First-principles data

monoclinic chromium(III) chloride by HSEsol -> volume 24 Å³/atom; vs measured: CrCl3 (P3212): volume 22.60 Å³/atom (diffraction)
cubic perovskite potassium manganese fluoride [Pm-3m] by BLYP -> bulk modulus 56 GPa; vs measured: bulk modulus 64.89 GPa (perovskite, single crystal, 298 K, adiabatic, ultrasonic pulse)
α-magnesium hydride [P4_2/mnm] by PBE -> calculated energy gap 3.7 eV
Bi2Hg3S2Cl8 [C2/m] by SCAN -> volume 27 Å³/atom; vs measured: volume 26.40 Å³/atom (293 K, diffraction)
A15 niobium-tin by PBE0 -> G (polycrystalline average) 7.68 GPa, effective isotropic Young modulus Y 22.7 GPa, orientation-averaged Poisson's ratio 0.479, elastic constant C11 189 GPa, elastic constant C12 175 GPa, elastic constant C13 175 GPa; vs measured: Young's modulus 130 GPa (A15, polycrystal, 300 K, reacted layer, about 1-2 at.% Cu, slightly Sn-poor, vibrating reed), C11 253.8 GPa (single crystal, 300 K, 24.5 at.% Sn, ultrasonic), C12 112.4 GPa (single crystal, 300 K, ultrasonic velocity)
α-lithium metaborate by PBE -> lattice parameter a 5.683 Å, lattice parameter b 4.394 Å, lattice constant c 6.706 Å, angle between the a and c axes 109.18 °; vs measured: a = 5.853, b = 4.346 Å (monoclinic, infinite BO2 chains, single crystal, P2_1/c setting, single-crystal XRD, on the paper's own axes)
C15 YIr2 [Fd-3m] by PBE0 -> volume 18 Å³/atom; vs measured: volume 17.75 Å³/atom (diffraction)
α-bismuth selenide by vdW-DF-cx -> bulk modulus 38 GPa; vs measured: bulk modulus 53 GPa (rhombohedral tetradymite, 300 K, high-pressure powder XRD)
aluminum nitride, at the r2SCAN+D4 geometry by r2SCAN (remark: of the electrons alone, at long wavelengths) -> n 2.05, birefringence 0.0469; vs measured: refractive index 2.2 (wurtzite, 300 K)
monoclinic copper(II) fluoride by HSE06 -> Cu spin magnetic moment ms 0.82 Bohr magnetons; vs measured: ordered moment 0.75 μB (for Cu, at 1.9 K, by neutron diffraction, on a powder)
spinel ZnCr2S4 [Fd-3m] by AM05 -> lattice parameter a 9.861 Å; vs measured: a = 9.983 Å (cubic spinel, powder, 300 K, X-ray diffraction)
berthierite (FeSb2S4) [Pnma] by HSE06 -> volume 23 Å³/atom; vs measured: volume 21.65 Å³/atom (diffraction)